Computed values

We ran HSEsol on an arsenic substitutional on copper in rhombohedral perovskite LaCuO3 (substituted fraction x = 1/8) (remark: doubtful: the cells may differ in a second way, such as a distortion that only some of them made, so their differences needn't come from the stated change) and found that its density of states within about 0.4 eV of the Fermi level is 0.062 states/eV per atom.

We ran LDA on an arsenic substitutional on germanium in A15 V3Ge (substituted fraction x = 1/8) (remark: doubtful: it includes the strain energy of another functional's geometry) and found that its substitution energy is -0.68 eV.

When a germanium substitutional on gallium in Ga2 La1 Zn5 in Immm (substituted fraction x = 1/8) is calculated with HSE06, the substitution energy is 0.18 eV.

When the Ga1 Na1 O2 (110) surface in I-42d (film thickness 3.7 Å) is calculated with HSE06, the electron affinity is 1.87 eV.

When Zn2NBr in Pna21 is calculated with r2SCAN, the computed band gap is 2.54 eV. As measured, it has a band gap of 3.28 eV.

When the (001) surface of Zr2IrP in P21/m (21.2 Å film) is calculated with HSE06 (remark: doubtful: it includes the strain energy of another functional's geometry), the surface energy is 1.89 J/m².

When an arsenic substitutional on silicon in Mn5Si3-type Zr5Si3 in P63/mcm (substituted fraction x = 1/12) is calculated with HISS, the density of states within about 0.4 eV of the Fermi level is 0.370 states/eV per atom.

We ran r2SCAN-L on a neutral phosphorus self-interstitial in As1 Ga3 P2 in Pmn21 (24-atom supercell, referenced to the pure elements) (remark: doubtful: it includes the strain energy of another functional's geometry) and found that its formation energy is 3.59 eV.